DFT results

Task: estimate the PBEsol result for WSe3 (Pm-3m).
Answer: mass density 5.992 g/cc, average nearest-neighbor distance 2.443 Å, unit-cell parameter a 4.885 Å and average distance from the Se site to its 2 nearest neighbors 2.443 Å

Q: What does LDA give for GeSi6 (R3m) (+1% biaxial strain in the (0001) plane)?
A: The cell volume per atom is 21 A^3/atom.

Task: estimate the SevenNet-l3i5 (machine-learned potential) result for YGaAl2N4 (P2/m).
Answer: shear modulus (VRH average) 100.6 GPa, Young's modulus (Voigt–Reuss–Hill average) 260.8 GPa, VRH Poisson's ratio 0.296, polycrystalline P-wave velocity 8.019 km s⁻¹, polycrystalline shear wave velocity 4.313 km s⁻¹ and Debye characteristic temperature from elastic data 658.7 K

Task: estimate the SevenNet-0 (machine-learned potential) result for NbZr3C2Ge2 (Cmm2).
Answer: E_f -0.2 eV/atom

Task: estimate the PBE+D3(BJ) result for Pb4ICl7 (Pm).
Answer: cell volume per atom 27 A^3/atom

Task: estimate the r2SCAN+rVV10 result for ScSn3Si4 (Pm-3m) (under biaxial strain of +1.5% in the (001) plane).
Answer: calculated electronic band gap 0.0 eV

Q: What does PET-OMat-S+D3(BJ) (machine-learned potential) give for Sb2SeTe2 (C2/m) (remark: without LO-TO splitting)?
A: The highest Γ-point phonon frequency is 177 cm⁻¹.
In the lab, Sb2SeTe2 (rhombohedral tetradymite-type, R-3m) shows a highest zone-centre phonon of 168 cm⁻¹ (300 K, polarised micro-Raman).

Q: What does GFN1-xTB (tight binding) give for SnGeSi4 (C222_1)?
A: The ΔE relative to the Imm2 configuration is -47.19 meV/atom.

Task: estimate the PBE result for K2YTe2F (Cmmm).
Answer: cell volume per atom 32 A^3/atom

Task: estimate the RPBE result for Mn2SSe (R-3m) (no spin).
Answer: average DOS within approximately ±0.4 eV of the Fermi level 1.260 states/eV per atom

Task: estimate the PET-OMAD-S (machine-learned potential) result for Hf3VC2N2 (P3m1).
Answer: E_f -0.8 eV/atom

Task: estimate the PBE result for WMoRu6 (P-6m2) (uniaxially strained by -1% along [0001]).
Answer: average lateral strain 0.264 %